Compound; Space group; System; Theory; Remark; Calculated smallest valence-to-conduction band gap at the same k-point [eV]; experimental value
NaCl-type barium sulfide; -; -; DFT-PBE; -; 2.305; smallest direct gap 3.94 eV (NaCl structure, 2 K, at X)
hexagonal gallium phosphide; -; (112̄0)-oriented surface, t_film = 7.7 Å; HSE06@PBE; -; 2.586; GaP (P63mc): band gap 2.19 eV (nanostructure, film, 10 K, photoluminescence excitation)
Cs₂FI; R3̄m, rhombohedral; (112̄0)-oriented surface, t_film = 9.6 Å; HSE06@PBE; -; 4.340; -
ordered HfS₀.₅Se₁.₅; Pm, monoclinic; ultrathin sheet, thickness 1 layer; HSE06@PBE; -; 1.568; bulk HfS0.5Se1.5 (alloy, P-3m1): band gap 1.35 eV (300 K, optical absorption edge)
MgS (magnesium sulfide); P6₃mc, hexagonal; (101̄0)-oriented surface, t_film = 10.4 Å; PBE0@PBE; -; 4.341; -
ordered AlP₀.₅As₀.₅; P3m1, trigonal; -; PBE+D3(BJ); -; 1.849; -
WSeS (tungsten sulfoselenide); C2/m, monoclinic; -; HSE06@PBE; -; 1.978; WSeS (alloy, P63/mmc): optical gap 1.77 eV (1 layer, micro-photoluminescence peak)
ordered GeSe₀.₅Te₀.₅; P2₁/m, monoclinic; ultrathin sheet, 2L; rev-vdW-DF2; doubtful: the cells may differ in a second way, such as a distortion that only some of them made, so their differences needn't come from the stated change; 0.449; -
ordered Ge₀.₅Si₀.₅O₂; C222₁, orthorhombic; (110)-oriented surface, t_film = 15.2 Å; vdW-DF2; -; 3.870; -
wurtzite aluminum arsenide; P6₃mc, hexagonal; (101̄0)-oriented surface, t_film = 10.4 Å; HSE06@PBE; -; 2.364; bulk AlAs (zinc blende, F-43m): smallest direct gap 3.03 eV (300 K)
Ga₂InSb₃; P3m1, trigonal; (112̄0)-oriented surface, t_film = 4.4 Å; DFT-PBEsol; -; 1.277; -
Cd₄ZnS₃Se₂; Imm2, orthorhombic; -; HSE06+D3(BJ); -; 1.824; -